Computed values

Task: estimate the r2SCAN+U result for Sr4Co3O9 in Imm2.
Answer: ρ_calc 5.48 g cm⁻³

Task: estimate the r2SCAN+rVV10 result for CuFeSiO4 in I-4.
Answer: ρ_calc 4.17 g cm⁻³ and E_coh 5.50 eV per atom

Q: What does r2SCAN+D4 give for PBrCl4 in P-43m?
A: The ρ_calc is 2.16 g cm⁻³ and the energy above the convex hull of competing phases is 23 meV atom⁻¹.

Task: estimate the r2SCAN result for Mn4CuGa3 in I4/mmm.
Answer: formation energy -0.16 eV per atom

Q: What does r2SCAN give for LiY2Al3 in P63/mmc?
A: The net magnetic moment μ is 0.00 μB per atom.

Task: estimate the r2SCANh result for KInSe2 in R-3m.
Answer: calculated VBM–CBM gap 2.18 eV
When KInSe2 (C2/c) is measured, the optical gap is 2.71 eV (at an unstated temperature, from a Tauc plot of absorption, on a film).

Task: estimate the PBE result for Pd3Ga in I4/mmm.
Answer: shear modulus G 28 GPa and Young's modulus E 80 GPa

Task: estimate the r2SCAN+U result for BaNi4O8 in P-3m1.
Answer: largest atom-resolved magnetic moment 1.63 μ_B, magnetic polarization J 0.00 T and ferromagnetic stabilization energy relative to the lowest competing magnetic order -4 meV per magnetic atom

Q: What does HSE06+D3 give for KPt2Ga3 in R-3m?
A: The cell volume per atom is 21.4 Å^3/atom.

Task: estimate the HSE06 result for LiSc2NbO6 in Pmn21.
Answer: calculated VBM–CBM gap 5.00 eV

Task: estimate the PBE+U linear response, Monte Carlo result for NaCuNiF6 in Pc (transition: Curie).
Answer: TC from linear-response Jij 492 K

Task: estimate the r2SCAN result for Gd4C2NF in R3m (remark: the magnetic order is undecided).
Answer: largest atom-resolved magnetic moment 6.96 μ_B, magnetic polarization J 2.33 T, absolute DOS spin polarization at EF 100 % and ferromagnetic stabilization energy relative to the lowest competing magnetic order 0.1 meV per magnetic atom

Q: What does r2SCAN give for cesium hexafluorotitanate(IV) in Fm-3m?
A: The cell volume per atom is 20.5 Å^3/atom.
Experiment gives Cs2TiF6 (P-3m1) a volume of 18.59 Å³/atom (295 K, diffraction).

Task: estimate the r2SCAN+rVV10 result for KAs2BrCl6 in Cmcm.
Answer: net magnetic moment μ 0.00 μB per atom

Task: estimate the r2SCAN+rVV10 result for ordered Hf0.5Ti0.5Se2 in P2/m.
Answer: cell volume per atom 23.7 Å^3/atom

Task: estimate the r2SCAN+rVV10 result for PbBi2O4Br2 in I4/mmm.
Answer: net magnetic moment μ 0.00 μB per atom

Task: estimate the PBE result for Ti2SbS in P63/mmc.
Answer: bulk elastic modulus 113 GPa

Q: What does r2SCAN+U give for O'3-sodium manganese(III) oxide?
A: The ρ_calc is 4.23 g cm⁻³ and the energy above the convex hull of competing phases is -65 meV atom⁻¹.
When NaMnO2 (β, Pmmn) is measured, the density is 4.2 g/cm³.

Q: What does r2SCANh give for CdAlPS in Pmn21?
A: The formation energy is -0.82 eV per atom.

Q: What does HSE06 give for molybdenum dinitride in P63/mmc?
A: The calculated direct band gap is 1.58 eV.

Q: What does r2SCAN give for Eu2Y2ON3 in P4/mmm?
A: The largest atom-resolved magnetic moment is 6.33 μ_B, the magnetic polarization J is 1.24 T, the absolute DOS spin polarization at EF is 99 % and the ferromagnetic stabilization energy relative to the lowest competing magnetic order is 9 meV per magnetic atom.

Task: estimate the r2SCAN+rVV10 result for Na2NiTi5O12 in Pm.
Answer: formation energy -2.94 eV per atom

Q: What does r2SCAN give for BaThBr6 in Pmma?
A: The ρ_calc is 5.45 g cm⁻³, the energy above the convex hull of competing phases is 53 meV atom⁻¹ and the E_coh is 4.14 eV per atom.

Task: estimate the r2SCAN result for OsPS in P21/c.
Answer: formation energy -0.46 eV per atom